Calculated properties

Formula & Space group & System & Method & Remark & Result & experimental value \\
\hline
InGaO$_3$ & R3c & -0.8% biaxial strain in the (0001) plane & PET-MAD-S 1.6 (machine-learned potential) & - & min. optical phonon freq. at Γ (imag. as negative) 144.5 cm⁻¹ & - \\
WTa$_3$O$_8$ & Cmmm & - & revPBE & - & calculated E$_g$ 0.0 eV & - \\
La2Cl3I3 & Amm2 & -1.5% uniaxial strain along [100] & PBE+D3(BJ) & - & static ε$_r$ 11 & - \\
Hf$_2$TiN$_3$ & P$\bar{3}$m1 & - & PBE & - & DOS within ~0.2 eV of E$_F$ 0.354 states/eV per atom & - \\
lutetium borate & Pnma & at 3 GPa & PBEsol & doubtful & V/N 10 Å³ per atom & LuBO3 (R-3c) at ambient pressure: volume = 11.31 Å³/atom (diffraction) \\
LiCrAsBr & P3m1 & on the lattice of LiCrAsI & PBEsol+U & - & magnetic moment per atom 0.8 μB/atom & - \\
ordered Zr$_{0.5}$Ti$_{0.5}$O$_2$ & I$\bar{4}$m2 & +1.6% biaxial strain in the (001) plane & PBEsol & - & calculated E$_g$ 2.1 eV & unstrained Zr0.5Ti0.5O2 (alloy, Pbcn): band gap = 3.65 eV (diffuse reflectance at room temperature) \\
LiSbO2 & P3m1 & - & SevenNet-0+D3(BJ) (machine-learned potential) & - & V/N 14 Å³ per atom & - \\
GaAl$_2$P$_3$ & P3m1 & -1.5% biaxial strain in the (11-20) plane & PBEsol & - & V/N 20 Å³ per atom & - \\
Fe$_4$Pt & I4/mmm & - & PET-OMat-S (machine-learned potential) & - & min. optical phonon freq. at Γ (imag. as negative) 107.4 cm⁻¹ & - \\
GeSi2O6 & C222 & at 12 GPa & r2SCAN & - & calculated lowest direct bandgap 5.133 eV & - \\
delta-molybdenum mononitride & P6$_3$mc & -1.2% biaxial strain in the (0001) plane & PBE & - & cell parameter a 5.681 angstrom; unit-cell parameter c 5.707 angstrom; density 9.158 g/cm³; average nearest-neighbour interatomic distance 2.144 angstrom; smallest first-neighbour distance of nitrogen 2.126 angstrom; distance from N to its farthest first-shell neighbor 2.222 angstrom & unstrained MoN (hexagonal): density = 9.2 g/cm³ (298 K); unstrained MoN (hexagonal, N superlattice, P63mc): a = 5.725, c = 5.608 Å \\
Co3Ni2Cu & P-3m1 & - & rev-vdW-DF2 & - & V/N 11 Å³ per atom & - \\
GaGe$_2$SbS$_5$ & - & freestanding sheet, on the lattice of ScGe2SbS5 & PBEsol & doubtful & ionization energy 5.4 eV & - \\
ordered SrHf$_{0.5}$Ti$_{0.5}$O$_3$ & P4/mmm & +1.5% biaxial strain in the (110) plane & PET-OMAD-S (machine-learned potential) & - & total energy per atom referenced to zero strain 6.497 meV/atom; mean in-plane normal stress in the tension-positive convention 5.271 GPa & - \\
CoNi$_2$Si$_6$ & P$\bar{3}$m1 & - & PET-OMat-S (machine-learned potential) & - & heat of formation -0.4 eV per atom & - \\
ZrS2 & - & sheet, +1.5% biaxial strain in its plane & PET-OMat-S+D3(BJ) (machine-learned potential) & without LO-TO splitting & highest-frequency Γ mode without LO–TO splitting 344 cm⁻¹ & - \\
SiGe & Pmma & -3% biaxial strain in the (100) plane, other dimensions held & PBEsol & - & average nearest-neighbour interatomic distance 2.335 angstrom; smallest first-neighbour distance of germanium 2.341 angstrom; distance from Ge to its farthest first-shell neighbor 2.395 angstrom & - \\
Al$_2$NP & P3m1 & +1.2% biaxial strain in the (0001) plane & PBEsol & - & cell parameter a 3.502 angstrom; unit-cell parameter c 5.729 angstrom; density 2.700 g/cm³; average nearest-neighbour interatomic distance 2.032 angstrom; smallest first-neighbour distance of nitrogen 1.898 angstrom; distance from N to its farthest first-shell neighbor 2.074 angstrom & - \\
Cu$_2$HgSiTe$_4$ & Aem2 & - & r²SCAN+D3(BJ) & doubtful: it includes the strain energy of another functional's geometry & heat of formation -0.1 eV per atom & - \\
cubic perovskite BaMoO$_3$ & - & at 6 GPa & PET-MAD-S 1.6 (machine-learned potential) & without LO-TO splitting & highest-frequency Γ mode without LO–TO splitting 569 cm⁻¹ & - \\
TlO$_4$Cl & F$\bar{4}$3m & +0.75% biaxial strain in the (110) plane & revPBE & doubtful & CBM effective mass 0.83 m_e & - \\
ordered Sn$_{0.5}$Si$_{0.5}$C & P3m1 & - & PBEsol & - & min. optical phonon freq. at Γ (imag. as negative) 165.9 cm⁻¹; ε$_∞$ (isotropic average) 8.339; long-wavelength refractive index n$_∞$ averaged over polarisation directions 2.888; refractive index difference n$_e$ − n$_o$ 0.149 & - \\
K$_2$CaFeF$_7$ & Imma & - & r2SCAN & - & highest spin magnetic moment among all atomic sites 4.300 μ_B & - \\
L12 TaCo3 & Pm-3m & +3% biaxial strain in the (111) plane & CHGNet 0.3.0 (machine-learned potential) & - & total energy per atom referenced to zero strain 18.41 meV/atom; mean in-plane normal stress in the tension-positive convention 7.535 GPa & - \\
Mo$_2$PtAg & Pmm2 & +2% uniaxial strain along [001] & EAM (force field) & - & V/N 17 Å³ per atom & - \\
TaRu11 & R32 & - & r²SCAN+rVV10 & - & DOS within ~0.4 eV of E$_F$ 0.902 states/eV per atom & - \\
FeAs$_4$ & C2/c & +3% biaxial strain in the (100) plane & PBEsol & - & total energy per atom referenced to zero strain 21.32 meV/atom; mean in-plane normal stress in the tension-positive convention 6.111 GPa & - \\
Nd2AlGaO6 & R-3 & - & PBEsol & - & magnetic moment per atom 0.6 μB/atom & - \\
InGaSbAs & R3m & - & PBEsol & - & V/N 29 Å³ per atom & - \\
V2MoRu3Si3 & Amm2 & on the lattice of Ta2MoRu3Si3 & PBE & - & DOS within ~0.2 eV of E$_F$ 1.056 states/eV per atom & - \\
stishovite (silicon dioxide) & - & -3% uniaxial strain along [100] & PET-OMat-S (machine-learned potential) & - & total energy per atom referenced to zero strain 7.285 meV/atom; uniaxial tensile stress (negative in compression) -10.18 GPa & - \\